Computed values

[r²SCAN] TaNb2B4 (space group Immm), (112) surface: workfunction = 4.3 eV
[r²SCAN] HfRh6SiP3 (space group P-6), (12-31) surface: E_surf = 1.8 J/m^2
[r²SCAN] cubic Nb4Ga2C (space group Fd-3m, #227), (211) slab: E_surf = 2.3 J/m^2
[r²SCAN] monoclinic BiZn24V15O64 (space group Cm, #8): magnetization M = 0.0 μB/atom
[r²SCAN] orthorhombic TbMn4Si2 (space group Cmmm, #65): shear modulus = 80 GPa, Young modulus = 189 GPa
[r²SCAN] Nb2Te2S (space group P21/m), (10-1) surface: r2SCAN-calculated energy of nondissociative adsorption of H2 = -0.13 eV
[r²SCAN] monoclinic Ti2NbC2 (space group C2/m, #12): magnetization M = 0.0 μB/atom
[r²SCAN] rhombohedral CaSb2Te4 (space group R-3m, #166), (0001) slab: E_vac − E_VBM = 5.3 eV
[r²SCAN] Pd6Ag5Sb (space group Immm): shear modulus = 37 GPa, Young modulus = 100 GPa
[r²SCAN] tetragonal CeCuAsH (space group P4/nmm, #129) (remark: the magnetic order is undecided): magnetization M = 0.2 μB/atom
[r²SCAN] orthorhombic TiNiSi (space group Pnma, #62): bulk modulus B = 187 GPa
[r²SCAN] triclinic Zn16NbSi15O48 (space group P1, #1): shear modulus = 48 GPa, Young modulus = 119 GPa
[r²SCAN+rVV10] orthorhombic ZrRuH3 (space group Cmcm, #63): magnetization M = 0.0 μB/atom
[HSEsol] monoclinic Pb3TiO5 (space group P21, #4): ΔH_f = -1.8 eV per atom
[HSE06] tetragonal KInSe2 (space group I-42d, #122): computed band gap = 2.2 eV [measured: KInSe2 (C2/c): optical gap 2.71 eV (at an unstated temperature, from a Tauc plot of absorption, on a film)]
[r²SCAN] monoclinic V5Ru6Ge (space group P2/m, #10): bulk modulus B = 259 GPa